Crystal, Symmetry, Case, Method, Remark, Result, expt.
cubic barium dichloride, Fm3̄m, +0.75% uniaxial deformation along [001], PBE, doubtful, hole mass (harmonic mean over directions) 1.259 m_e, -
Hg2 In1, I4/mmm, -, WC, -, calculated band gap 0.0 eV, -
C5 Hf2 Si3, P3m1, +3% isotropic strain within the (112̄0) plane, PBEsol, -, calculated band gap 0.9 eV, -
trisodium antimonide, Pmm2, +2.4% uniaxial deformation along [010], r2SCAN, -, "energy relative to the unstrained cell 2.677 meV/atom; uniaxial stress, positive in tension 1.055 GPa", -
ordered Sc₀.₆In₀.₂Al₀.₂N, I4mm, -, PET-OMAD-S (machine-learned potential), -, formation energy -1.4 eV per atom, -
Au2 In3 Sn1, R3m, -, PBE, doubtful: it includes the strain energy of another functional's geometry, formation energy -0.2 eV per atom, -
Se1 Sn1 Te1, P3m1, -, PBE+D3(BJ), -, density 6.635 g/cm³; mean distance to the nearest neighbour 2.891 Å; lattice constant a 4.116 Å; lattice constant c 5.548 Å; mean distance from the Sn site to its 6 nearest neighbours 2.911 Å, -
Hf1 La1 Na1 O6 Ti1, F4̄3m, -, r2SCAN, -, lattice constant a 7.946 Å; density 6.410 g/cm³; mean distance to the nearest neighbour 2.122 Å, -
Hf2 N4 Nb1 Zr1, Cmmm, -4.5% uniaxial deformation along [001], r2SCAN, -, longest distance from N to its first shell of neighbours 2.269 Å; mean transverse strain 1.327 %, -
zinc blende boron nitride, -, -, LDA, -, volume 6 Å³ per atom, volume = 5.91 Å³/atom (diffraction)
ordered Sn₂.₅Ge₀.₅C₂, R3m, -, rev-vdW-DF2, -, volume 18 Å³ per atom, -
indium mononitride, -, +1% isotropic strain within the (101̄0) plane, SevenNet-l3i5+D3(BJ) (machine-learned potential), -, lowest optical phonon at the zone centre (negative if imaginary) 83.81 cm⁻¹, -
ordered Sr₀.₅Ca₀.₅HfO₃, P4/mmm, -, PBEsol, -, calculated band gap 3.7 eV, -
ordered Ga₀.₅Al₀.₅N, P3m1, -, GW (G₀W₀@PBE), -, calculated band gap 4.1 eV, -
F6 K2 Mn1 Ni1, R3m, -, r2SCAN, -, largest spin moment on one atom 4.580 μB, -
O1 Rb1, P6₃/mmc, -, MACE-MPA-0 (machine-learned potential), -, energy relative to the P-62m structure 46.81 meV/atom, -